Computed values

1. V2TaSn (space group Cmcm): BEEF-vdW mean atomic volume 16.5 Å3/atom
2. Al2BP2As (space group I-4m2), +1% uniaxial strain along [100]: DFT (r2SCAN) mean atomic volume 18.2 Å3/atom
3. Cd3Zn3SeTe5 (space group P3m1), +1% uniaxial strain along [0001]: Stillinger-Weber (force field) mean atomic volume 30.1 Å3/atom
4. Pb2HgSn3S6 (space group C2/m): SevenNet-l3i5 (machine-learned potential) mean atomic volume 26.9 Å3/atom
5. rhombohedral Mg$_{4}$CdTe$_{5}$ (space group R3m, no. 160): PBEsol+D4 mean atomic volume 32.8 Å3/atom
6. monoclinic Ag$_{2}$Al$_{2}$TeSe$_{3}$ (space group Pm, no. 6): DFT (r2SCAN) mean atomic volume 26.6 Å3/atom
7. cubic ZrIrZnIn (space group F$\bar{4}$3m, no. 216), uniaxially strained by -1% along [110]: DFT (PBEsol) mean atomic volume 17.0 Å3/atom
8. monoclinic Ca$_{2}$Os$_{2}$Ge$_{2}$C (space group C2/m, no. 12): hybrid DFT (HSE06) mean atomic volume 18.1 Å3/atom
9. cubic Ti$_{3}$Ga (space group Pm$\bar{3}$m, no. 221): DFT-LDA mean atomic volume 15.1 Å3/atom; vs measured: Ti3Ga (P63/mmc): volume 16.54 Å³/atom (diffraction)
10. tetragonal YGaOSe$_{2}$ (space group P4/nmm, no. 129): hybrid DFT (HSE06) mean atomic volume 19.4 Å3/atom
11. LaMg2Zn2 (space group C2/m): MACE-MPA-0 (machine-learned potential) (remark: doubtful: it relaxed to a cell whose proportions differ from the given one's by over 8%) mean atomic volume 23.9 Å3/atom
12. TaSnSSe3 (space group P3m1): r²SCAN+D3(BJ)-ATM mean atomic volume 23.7 Å3/atom
13. tetragonal CaZn$_{2}$GaSi (space group I$\bar{4}$m2, no. 119): DFT-LDA mean atomic volume 17.2 Å3/atom
14. orthorhombic MoZr$_{2}$TiN$_{4}$ (space group Pmm2, no. 25): PET-OMat-S (machine-learned potential) mean atomic volume 11.0 Å3/atom
15. trigonal Ta$_{2}$Nb$_{2}$CN (space group P3m1, no. 156): HSE12s+SOC mean atomic volume 13.5 Å3/atom
16. orthorhombic tantalum phosphide (TaP) (space group Cmcm, no. 63): PET-MAD-S 1.6 (machine-learned potential) mean atomic volume 15.0 Å3/atom
17. tetragonal Ti$_{2}$Ag (space group I4/mmm, no. 139), uniaxially strained by +2% along [100]: DFT (PBEsol) mean atomic volume 16.7 Å3/atom
18. cubic NbRuCuAl (space group F$\bar{4}$3m, no. 216): r²SCAN-L mean atomic volume 14.5 Å3/atom
19. tetragonal Pb$_{2}$BiNbO$_{6}$ (space group P4/mmm, no. 123): r²SCAN+rVV10 mean atomic volume 15.0 Å3/atom
20. TiRu2PtAl2 (space group Cmmm): DFT (PBEsol) mean atomic volume 13.8 Å3/atom
21. tetragonal Al$_{2}$Se$_{5}$ (space group I4/m, no. 87): DFT (r2SCAN) mean atomic volume 25.2 Å3/atom
22. Sr2NiCuSb2 (space group P-6m2), +2.4% biaxial strain in the (0001) plane: DFT (PBEsol) mean atomic volume 25.6 Å3/atom
23. delta-molybdenum mononitride (space group P6$_{3}$mc, no. 186): MACE-MPA-0 (machine-learned potential) mean atomic volume 9.9 Å3/atom; vs measured: volume 10.01 Å³/atom (diffraction)
24. hexagonal Mg$_{4}$IrPdGe$_{2}$ (space group P$\bar{6}$m2, no. 187): DFT (PBEsol) mean atomic volume 17.3 Å3/atom